Computed values

When monoclinic LaScSi$_2$O$_7$ [C2] is calculated with DFT (PBEsol) (remark: doubtful), the m$_h$* (harmonic average over directions) is 2.485 m₀. We ran PBE+D3(BJ) on orthorhombic InVSe$_4$ [Pmn2$_1$] (+1.6% equibiaxial strain in (001)) and found that its strain-induced change in total energy is 3.284 meV atom⁻¹ and its half-trace of the in-plane stress tensor (compression negative) is 1.555 GPa. When face-centered cubic metallic silver is calculated with r2SCAN+D3(BJ), the cell volume per atom is 16.9 Å³ per atom. In experiments on it, the volume is 17.06 Å³/atom (diffraction). When orthorhombic CsAuAgCl$_3$ [Ama2] (+3.6% equibiaxial strain in (001)) is calculated with DFT (PBE), the a-axis length is 6.448 angstrom, the cell length b is 14.87 angstrom, the c-axis length is 9.326 angstrom, the mass per unit volume is 4.041 g/cm3, the average distance from each atom to its closest neighbor is 2.676 angstrom and the minimum first-shell distance around Au is 2.328 angstrom. When monoclinic Ru$_2$CoNiSi$_8$ [P2/m] (pressure: 6 GPa) is calculated with DFT (PBE), the cell volume per atom is 13.6 Å³ per atom. When orthorhombic Zn$_5$SSe$_3$Te [Imm2] (+1.6% equibiaxial strain in (001)) is calculated with DFT (PBE), the strain-induced change in total energy is 2.720 meV atom⁻¹ and the half-trace of the in-plane stress tensor (compression negative) is 1.121 GPa. We ran BLYP on trigonal Co$_5$Ag$_6$Cu [P3m1] and found that its total magnetic moment per atom is 0.72 Bohr magnetons per atom. We ran DFT-LDA on trigonal titanium(II) bromide [P-3m1] and found that its cell volume per atom is 21.2 Å³ per atom. When a two-dimensional (2D) nanosheet of HfSnSiGeTe$_8$ is calculated with r2SCAN meta-GGA (remark: doubtful), the ionization potential (IP) is 4.88 eV. We ran r2SCAN meta-GGA on orthorhombic HfTiN$_2$ [Pmmn] and found that its cell volume per atom is 10.7 Å³ per atom. We ran Tersoff (force field) on wurtzite SiGe (uniaxially strained by -1.2% along [0001]) and found that its strain-induced change in total energy is 1.587 meV atom⁻¹ and its tension-positive uniaxial stress is -1.998 GPa. When rhombohedral Sc$_4$C$_3$ [R-3m] is calculated with DFT (PBEsol), the formation energy is -0.34 eV atom⁻¹.